At the DFT (PBEsol) level, rhombohedral YAlO<sub>3</sub> (R-3c, #167) shows a volume per atom of 10.1 Å3/atom. As measured, YAlO3 (P63/mmc) has a volume of 12.34 Å³/atom (diffraction).